First-principles data

Q: What does SCAN give for an atomically thin sheet of Ge2TeS (remark: doubtful: it includes the strain energy of another functional's geometry)?
A: The ΔEf is -0.05 eV per atom.

Task: estimate the SevenNet-l3i5 (machine-learned potential) result for monoclinic V2SbTeS in P21/m, #11.
Answer: ΔEf -0.48 eV per atom

Q: What does r2SCAN give for monoclinic scandium tantalum oxide (ScTaO4) in P21, #4 (remark: doubtful: it includes the strain energy of another functional's geometry)?
A: The ΔEf is -3.48 eV per atom.

Task: estimate the SevenNet-l3i5 (machine-learned potential) result for cubic BaSrZrTiO6 in F-43m, #216.
Answer: ΔEf -3.16 eV per atom

Task: estimate the r2SCAN result for an atomically thin sheet of aluminum gallium telluride (Al3GaTe4).
Answer: ΔEf -0.40 eV per atom

Task: estimate the r2SCAN result for cubic La2O3 in Ia-3.
Answer: ΔEf -3.76 eV per atom
As measured, La2O3 (A-type, P-3m1) has a formation enthalpy of -3.7181 eV/atom (298 K).

Task: estimate the PBE result for InGaSc2O6 in R3.
Answer: ΔEf -2.58 eV per atom

Task: estimate the PBE result for Pt2Si in I4/mmm (remark: doubtful: it includes the strain energy of another functional's geometry).
Answer: ΔEf -0.67 eV per atom
In the lab, it shows a formation enthalpy of -213 kJ/mol (298 K).

Task: estimate the MACE-MPA-0 (machine-learned potential) result for rhombohedral Na2Li2TaNb3O12 in R3, #146.
Answer: ΔEf -2.66 eV per atom

Task: estimate the PBE result for orthorhombic In3PAsSb in Imm2, #44 (remark: doubtful: it includes the strain energy of another functional's geometry).
Answer: ΔEf -0.16 eV per atom

Task: estimate the PET-OMat-S (machine-learned potential) result for orthorhombic In4GaSbAs4 in Imm2, #44.
Answer: ΔEf -0.22 eV per atom

Q: What does PBE+D3(BJ) give for an atomically thin sheet of tetragonal LaBiO2I2 in P4mm, #99 (layer count 1)?
A: The ΔEf is -2.01 eV per atom.

Q: What does PBE give for CoNiGeSi in Pmn21?
A: The ΔEf is -0.39 eV per atom.

Task: estimate the LDA result for CsK2Cl3 in C2/m.
Answer: ΔEf -2.09 eV per atom

Q: What does LAK give for orthorhombic LiSi2N3 in Cmc21, #36 (remark: doubtful: it includes the strain energy of another functional's geometry)?
A: The ΔEf is -1.32 eV per atom.

Q: What does r2SCAN+D3(BJ)-ATM give for InGa3Al2P6 in C2 (remark: doubtful: it includes the strain energy of another functional's geometry)?
A: The ΔEf is -0.55 eV per atom.

Q: What does PET-OMAD-S (machine-learned potential) give for wurtzite InSb?
A: The ΔEf is -0.07 eV per atom.
Measurements on InSb (F-43m) find a formation enthalpy of -30.5 kJ/mol.

Q: What does r2SCAN give for orthorhombic magnesium zinc oxide (MgZn4O5) in Imm2, #44?
A: The ΔEf is -1.87 eV per atom.

Q: What does MACE-MPA-0 (machine-learned potential) give for KGa3 in Fm-3m?
A: The ΔEf is 0.11 eV per atom.

Task: estimate the r2SCAN+D3(BJ) result for hexagonal AgCu2Sn intermetallic in P-6m2, #187 (remark: doubtful: it includes the strain energy of another functional's geometry).
Answer: ΔEf 0.23 eV per atom

Task: estimate the PBE result for orthorhombic K4Ag2AsP in Amm2, #38.
Answer: ΔEf -0.38 eV per atom

Q: What does PET-OMat-S (machine-learned potential) give for tetragonal Nb2VCN2 in I4/mmm, #139?
A: The ΔEf is -0.80 eV per atom.

Q: What does WC give for tetragonal yttrium scandium nitride (YScN2) in P4/mmm, #123 (remark: doubtful: it includes the strain energy of another functional's geometry)?
A: The ΔEf is -2.14 eV per atom.

Task: estimate the PBEsol result for monoclinic tantalum gallium arsenide (TaGaAs) in C2, #5.
Answer: ΔEf -0.31 eV per atom